Within r²SCAN, BiSbSeBr (R-3m, No. 166) is found to have an energy of formation of -0.47 eV per atom.
Within r²SCAN, double perovskite YBa2SbO6 is found to have a net moment of 0.00 μB per atom.
Li5Ni3N3 (P-62m) was studied in r²SCAN, where its energy of formation equals -0.41 eV per atom.
Within r²SCAN, ordered Cd0.5Zn0.5Se (P-4m2, No. 115) is found to have an energy of formation of -0.79 eV per atom.
ordered Mg0.4Cd0.2Zn0.4Te (I-4m2, No. 119) was studied in derived from AMSET without the carriers' screening of phonons (r2SCAN's bands fitted to HSE06's, with spin-orbit coupling), and from the phonons' Boltzmann equation (r2SCAN+rVV10), where its peak figure of merit with electrons at 900 K for the lattice scaled from 300 K equals 0.25.
PbSr6O8 (Fm-3m, No. 225) was studied in HSE06, where its calculated least direct gap equals 3.14 eV, its calculated band gap with spin-orbit coupling equals 3.02 eV, its density equals 5.41 g/cm³ and its energy above competing phases equals 6 meV/atom.
Within HSE06, AgAlTeS (I212121) is found to have a volume of 25.9 Å³ per atom.
Within r²SCAN, a (114)-oriented surface of IrNiScSi3 (I4/mmm, No. 139) (no spin) is found to have a surface energy of 1.44 J/m².
Ag2CdGeTe2Se2 (C2) was studied in Boltzmann equation in r2SCAN+rVV10, where its mean width of the phonons, as a share of their frequency, at 300 K by the Boltzmann equation in r2SCAN equals 8.89 %.
CoTi2O10P2 (P21/c, No. 14) was studied in HSE06 (remark: without scattering by spins), where its lattice thermal conductivity along a at 300 K by the Boltzmann equation in HSE06 equals 5.14 W/(m K), its lattice thermal conductivity along b at 300 K by the Boltzmann equation in HSE06 equals 4.28 W/(m K), its lattice thermal conductivity along c at 300 K by the Boltzmann equation in HSE06 equals 4.08 W/(m K), its mean lattice thermal conductivity with one isotope of each element at 300 K by the Boltzmann equation in HSE06 equals 4.62 W/(m K) and its lattice thermal conductivity in its best direction at 300 K by the Boltzmann equation in HSE06 equals 5.47 W/(m K).
GeS2 (Pa-3) was studied in r2SCAN+rVV10, where its bulk modulus equals 91 GPa. In the lab, GeS2 (amorphous) shows a bulk modulus of 13.5 GPa.
zinc(II) oxide (ZnO) (P63mc, No. 186) (temperature: 300, grain: 50) was studied in Boltzmann equation in PET-MAD, on a structure that the potential relaxed and DFT didn't, where its mean lattice thermal conductivity in grains of 50 nm at 300 K by the Boltzmann equation in a learned potential equals 18.05 W/(m K).
Within GGA-PBEsol, Zr5HfN6 (C2/m, No. 12) (compare: mixture) is found to have a volume in PBEsol of 11.73 Å³ per atom and a formation energy in PBEsol of -1.927 eV per atom.
ScZn2SbO6 (R3, No. 146) was studied in r²SCAN, where its lattice thermal conductivity along a at 300 K by the Boltzmann equation in r2SCAN equals 4.72 W/(m K), its lattice thermal conductivity along b at 300 K by the Boltzmann equation in r2SCAN equals 4.72 W/(m K), its lattice thermal conductivity along c at 300 K by the Boltzmann equation in r2SCAN equals 4.57 W/(m K), its free path beyond which half of the heat is carried at 300 K by the Boltzmann equation in r2SCAN equals 42.6 nm, its mean lattice thermal conductivity with one isotope of each element at 300 K by the Boltzmann equation in r2SCAN equals 4.70 W/(m K) and its share of the heat-carrying phonons' scattering that is by four-phonon collisions at 300 K by the Boltzmann equation in r2SCAN equals 16.1 %.
Within r²SCAN, the (01-12) surface of SrZr(BO3)2 (R-3) is found to have an ionization potential of 7.50 eV.
rock-salt PbSe (Fm-3m) (wavelength: 850, thickness: 600, diameter: 5, bias: 1.2, gap: HSE06, bands: hse06, shift: 0.11) was studied in HSE06, with r2SCAN's spin-orbit correction and a shift set by hand (remark: with an input set by hand), where its calculated band gap in the photodiode equals 0.28 eV.
Within r2SCAN+rVV10, a (112)-oriented surface of WLuN2 (Pnma, No. 62) is found to have a work function of 4.20 eV.
Al8Cu4Ca (I4/mmm, No. 139) was studied in r²SCAN, where its shear modulus equals 75 GPa and its Young's modulus equals 182 GPa.
Within strained cells' levels (r2SCAN, without spin-orbit coupling), InNaCl3 (R3, No. 146) is found to have an electrons' deformation potential of 1.1 eV.
InAsO3 (Pnma) was studied in PBE0, where its volume equals 12.5 Å³ per atom.
MoLuO4 (C2/c, No. 15) was studied in HSE06, on the structure from r2SCAN+U, where its electronic permittivity equals 4.78.
RbV3O8 (P21/m) was studied in r2SCAN+rVV10, where its energy of formation equals -2.57 eV per atom.
Within r²SCAN, Hg8Mg3Sr3 (Immm, No. 71) is found to have a resistivity at 300 K of 43.6 μΩ cm.
Bi4Te3S3 (R3m) was studied in HSE06, where its calculated least direct gap equals 0.73 eV. Experiment gives Bi2Te1.5S1.5 (alloy, R-3m) a band gap of 0.2 eV (ARPES at 10-80 K).
A (021)-oriented surface of FeNd3O6 (Cmc21, No. 36) was studied in r2SCAN+U, where its surface energy equals 1.28 J/m².
Within r²SCAN, a (310)-oriented surface of ZnAgMg4 (I422, No. 97) is found to have a work function of 3.87 eV.
Cd2SeS (I-42d) was studied in an optimally tuned hybrid with spin-orbit coupling, where its calculated band gap equals 2.26 eV.
A (120)-oriented surface of Ti5Te4 (I4/m, No. 87) was studied in GGA-PBEsol, where its work function equals 3.72 eV.
Bi2Ca3Te6 (R-3m, No. 166) was studied in r2SCANh, of the electrons alone, at long wavelengths, where its birefringence equals 0.603 and its refractive index equals 3.132.
Within r²SCAN, the (310) surface of Zr5Os (C2/m) is found to have a work function of 3.93 eV.
Tl4As2O7 (C2/c) was studied in DD-r2SCANH with spin-orbit coupling, where its excess of the least direct gap over the band gap by DD-r2SCANH equals 0.31 eV.
Within r²SCAN, Ru3GaGe2 (P-3m1) is found to have a bulk modulus of 232 GPa.